## TiMnIrSn (space group F4̄3m)
r2SCAN results
heat of formation: -0.4 eV/atom

## Hf2SnSSe5 (space group Cm)
r²SCAN+D3(BJ) results
heat of formation: -1.2 eV/atom

## CdGa4Bi4Te (space group R3m)
SOGGA results
heat of formation: 0.0 eV/atom

## PoGa₂S₄ (space group I4/m)
r2SCAN results
heat of formation: -0.6 eV/atom

## Zn₂SnSiN₄ (space group I4̄)
r²SCAN+D3(BJ) results
heat of formation: -0.5 eV/atom

## BaPbF₄ (space group P4/mmm)
LDA results
remark: doubtful: it includes the strain energy of another functional's geometry
heat of formation: -3.3 eV/atom

## In₂SiO (space group I4̄2d)
HSE06 results
heat of formation: -0.4 eV/atom

## tetragonal TaNi₃
LDA results
heat of formation: -0.4 eV/atom

## Na₂HgSiS₄ (space group I4̄2m)
r2SCAN results
heat of formation: -0.9 eV/atom

## Li₂CaThTe₄ (space group P2/m)
r2SCAN results
heat of formation: -1.5 eV/atom

## Fe₂Al (space group I4/mcm)
r²SCAN+rVV10 results
heat of formation: 0.1 eV/atom

## Nb₄Mo₃Pt (space group Pmmm)
SCAN+rVV10 results
heat of formation: -0.3 eV/atom

## Ba₄In₃Ga₃Si₂ (space group Imm2)
r²SCAN+SOC results
heat of formation: -0.5 eV/atom

## RbBiSe₂ (space group R3̄m)
PBEsol results
heat of formation: -0.8 eV/atom

## BAl₄Sb₅ (space group I4̄)
LDA results
heat of formation: 0.0 eV/atom

## Ba₂ZrSnN₄ (space group I4̄)
LDA results
remark: doubtful: it includes the strain energy of another functional's geometry
heat of formation: -1.0 eV/atom

## Ti₂MoWGe₄Si₄ (space group C222)
PET-OMat-S (machine-learned potential) results
heat of formation: -0.3 eV/atom

## AgHg₂InTe₄ (space group I4̄2m)
LAK results
remark: doubtful: it includes the strain energy of another functional's geometry
heat of formation: -0.2 eV/atom

## SrZnSi3 (space group I4mm)
rev-vdW-DF2 results
heat of formation: -0.2 eV/atom

## LiScSSe (space group P3m1)
r2SCAN results
heat of formation: -1.9 eV/atom

## LaPO4 (space group I41/a)
rMS-RPBEl results
heat of formation: -2.9 eV/atom
experiment: LaPO4 (P21/c): formation enthalpy -1994 kJ/mol (powder, 298 K, oxide melt solution calorimetry)

## PbSi₄O₉ (space group C2)
r2SCAN results
heat of formation: -2.7 eV/atom

## In₄Te₃S (space group Pm)
PBEsol results
heat of formation: -0.3 eV/atom

## Na₂HgGeSSe₃ (space group Cm)
PET-OMat-S (machine-learned potential) results
heat of formation: -0.6 eV/atom